First-principles data

Task: estimate the DFT-PBEsol result for pyrite-type rhodium diselenide.
Answer: electronic DOS in a window of about ±0.4 eV centered on the Fermi energy 0.662 states/eV per atom, modulus of rigidity (Hill average) 60.03 GPa, Hill-averaged Young's modulus 157.1 GPa, elastic tensor component C11 242.1 GPa, elastic tensor component C12 83.88 GPa and elastic tensor component C44 49.84 GPa

Q: What does DFT-PBEsol give for WMoCuAl5 (P4/mmm)?
A: The electronic DOS in a window of about ±0.2 eV centered on the Fermi energy is 0.116 states/eV per atom, the modulus of rigidity (Hill average) is 109.2 GPa, the Hill-averaged Young's modulus is 266.9 GPa, the elastic tensor component C11 is 266.4 GPa, the elastic tensor component C12 is 145.8 GPa and the elastic tensor component C13 is 74.06 GPa.

Task: estimate the DFT-r2SCAN result for ordered Sn0.25Si0.75 (P3m1) ((0001)-plane biaxial strain: +1%).
Answer: relative change in the (0001) interplanar spacing -0.298 %

Q: What does DFT-PBEsol give for HgBe2S3 (P3m1)?
A: The ρ is 5.001 g cm⁻³, the average nearest-neighbor distance is 2.146 Å, the unit cell dimension a is 3.611 Å, the length of lattice vector c is 9.257 Å and the ⟨d⟩ from the Be site to its 4 NNs is 2.154 Å.

Q: What does DFT-PBEsol give for B11 TiAg (P4/nmm)?
A: The electronic DOS in a window of about ±0.2 eV centered on the Fermi energy is 0.466 states/eV per atom, the Drude plasma energy ħω_p averaged over directions is 4.356 eV, the basal-plane Drude plasma energy ħω_p is 4.712 eV, the c-axis unscreened plasma energy is 3.538 eV, the ρ × λ (directional average) is 17.22 10⁻¹⁶ Ω m² and the basal-plane ρλ is 16.38 10⁻¹⁶ Ω m².

Q: What does DFT-PBE give for magnesium cyanamide (R-3m) ((0001)-plane biaxial strain: +2.4%)?
A: The conduction-band effective mass is 0.92 m₀.

Task: estimate the PET-OMAD-S (machine-learned potential) result for wurtzite beryllium telluride.
Answer: elastic tensor component C44 34.01 GPa, isotropic Poisson ratio (VRH) 0.222, isotropic aggregate VP 4.696 km/s, speed of sound (shear waves, polycrystal) 2.808 km/s and ΘD (elastic) 329.6 K

Q: What does HSE06@PBE give for delafossite silver indium oxide (R-3m) ((0001)-plane biaxial strain: +1.5%)?
A: The calculated Eg is 1.54 eV.
As measured, unstrained AgInO2 (3-layer polytype, R-3m) has a band gap of 2.05 eV (powder, diffuse reflectance).

Q: What does DFT-PBE give for ordered Sc0.5Ga0.5N (P3m1) (lattice parameters set to ScInN2 values)?
A: The conduction-band effective mass is 0.17 m₀.

Task: estimate the DFT-r2SCAN result for LaRh2B2C (I4/mmm) (on the lattice of LaNi2B2C).
Answer: electronic DOS in a window of about ±0.2 eV centered on the Fermi energy 0.303 states/eV per atom, Drude plasma energy ħω_p averaged over directions 4.832 eV, basal-plane Drude plasma energy ħω_p 5.019 eV, c-axis unscreened plasma energy 4.436 eV, ρ × λ (directional average) 12.88 10⁻¹⁶ Ω m² and basal-plane ρλ 12.09 10⁻¹⁶ Ω m²

Q: What does PET-OMat-S (machine-learned potential) give for WTiN (Pmn21)?
A: The lowest optical phonon frequency at Γ (imaginary shown as negative) is 122.7 cm^-1.

Q: What does DFT-PBEsol give for ordered Sc0.5Al0.5N (P3m1) ((0001)-plane biaxial strain: +1.2%)?
A: The relative change in the (0001) interplanar spacing is -1.996 %.

Task: estimate the DFT-r2SCAN result for SrH2 (Fm-3m).
Answer: conduction-band effective mass 0.51 m₀

Q: What does DFT (LDA) give for CsCl-type CsI (Pm-3m)?
A: The mean atomic volume is 42.9 A^3/atom.
Experiment gives it a volume of 47.62 Å³/atom (diffraction).

Task: estimate the DFT-PBE result for KRhO2 (R-3m) (remark: doubtful).
Answer: reciprocal of the direction-averaged inverse hole effective mass 9.065 m₀

Task: estimate the DFT-r2SCAN result for hexagonal close-packed zinc ((0001)-plane biaxial strain: +1.2%).
Answer: phonon-induced electrical resistivity parallel to the basal plane at 300 K 6.889 μΩ cm, phonon-limited resistivity along the c axis at 300 K 5.104 μΩ cm, electron-phonon coupling constant λ 0.409 and electron mean free path (EMFP) at 300 K 16.89 nm
Experiment gives unstrained Zn (P63/mmc) a resistivity of 5.8 μΩ cm (single crystal, in the basal plane, 273 K), a resistivity of 5.7 μΩ cm (single crystal, along c, 301 K) and an electron–phonon coupling constant of 0.38 (by McMillan's formula, from measured Tc with mu* = 0.13).

Q: What does HSE06@PBE give for hexagonal lanthana (-1% [11-20] uniaxial strain)?
A: The calculated Eg is 5.69 eV.
Measurements on unstrained La2O3 (P-3m1) find a band gap of 6.0 eV (indirect, approximate).

Task: estimate the DFT-PBEsol result for fluorite-type LuH2 (Fm-3m).
Answer: mean atomic volume 10.2 A^3/atom
Measurements on LuH2 (Fm-3m) find a volume of 10.62 Å³/atom (diffraction).

Task: estimate the DFT-PBE result for hcp Ag (P63/mmc) (+1% biaxial strain in the (0001) plane).
Answer: lowest optical phonon frequency at Γ (imaginary shown as negative) 67.73 cm^-1

Q: What does HSE06@PBE give for NaLi3O2 (Pn-3m)?
A: The calculated Eg is 5.48 eV.

Q: What does DFT-PBE give for Sn3PbTe4 (Pm-3m)?
A: The bulk modulus is 41 GPa.

Task: estimate the PET-OMAD-S (machine-learned potential) result for elpasolite Cs2NaInF6.
Answer: modulus of rigidity (Hill average) 20.26 GPa, Hill-averaged Young's modulus 51.42 GPa, elastic tensor component C11 62.26 GPa, elastic tensor component C12 24.55 GPa, elastic tensor component C44 21.25 GPa and isotropic Poisson ratio (VRH) 0.269

Q: What does DFT-PBE give for hcp Mg (P63/mmc)?
A: The mean atomic volume is 22.9 A^3/atom.
Experimentally, it has a volume of 23.24 Å³/atom (diffraction).

Task: estimate the PET-OMat-S (machine-learned potential) result for InGa2N3 (P3m1).
Answer: directionally averaged lattice thermal conductivity κL at 300 K 67.06 W/(m·K), κL perpendicular to c at 300 K 74.10 W/(m·K), c-axis component of the lattice thermal conductivity tensor at 300 K 52.97 W/(m·K) and mean κ_lat of the monoisotopic crystal at T = 300 K 73.51 W/(m·K)

Task: estimate the AM05 result for CaPd2P2 (Fmmm).
Answer: mean atomic volume 16.3 A^3/atom

Task: estimate the DFT-r2SCAN result for ordered AlP0.5Sb0.5 (R3m).
Answer: enthalpy of formation -0.41 eV atom⁻¹

Q: What does DFT (LDA) give for D022 vanadium trialuminide (I4/mmm) (uniaxial strain ∥ [110]: -2.4%, transverse dimensions constant)?
A: The mean carrier speed at the Fermi energy is 2.155 10⁵ m/s.

Task: estimate the DFT-PBEsol result for titanium diboride (P6/mmm) (lattice parameters set to ZrB2 values).
Answer: electronic DOS in a window of about ±0.2 eV centered on the Fermi energy 0.155 states/eV per atom and mean carrier speed at the Fermi energy 4.400 10⁵ m/s

Task: estimate the PET-OMat-S+D3(BJ) (machine-learned potential) result for half-Heusler ScNiSb (F-43m).
Answer: directionally averaged lattice thermal conductivity κL at 300 K 15.80 W/(m·K) and mean κ_lat of the monoisotopic crystal at T = 300 K 16.35 W/(m·K)
In experiments on ScNiSb (F-43m), the thermal conductivity is 8.1 W/(m K) (295 K, measured total).

Task: estimate the DFT-PBE result for hcp lithium metal (uniaxial strain ∥ [0001]: +3%, transverse dimensions constant) (remark: doubtful: the k-mesh, or the interpolation on it, may be too coarse).
Answer: energy relative to the unstrained structure 2.144 meV atom⁻¹ and longitudinal stress in uniaxial tension (+) or compression (−) 1.207 GPa

Task: estimate the DFT-PBEsol result for GaScAl2N4 (R-3m).
Answer: ρ 5.008 g cm⁻³, average nearest-neighbor distance 2.082 Å, unit cell dimension a 2.979 Å, length of lattice vector c 29.07 Å and ⟨d⟩ from the Ga site to its 6 NNs 2.120 Å

Task: estimate the DFT-r2SCAN result for zinc-blende SiGe (F-43m) (-1.6% biaxial strain in the (001) plane).
Answer: energy relative to the unstrained structure 5.924 meV atom⁻¹ and average of the two in-plane principal stresses (tension taken as positive) -2.802 GPa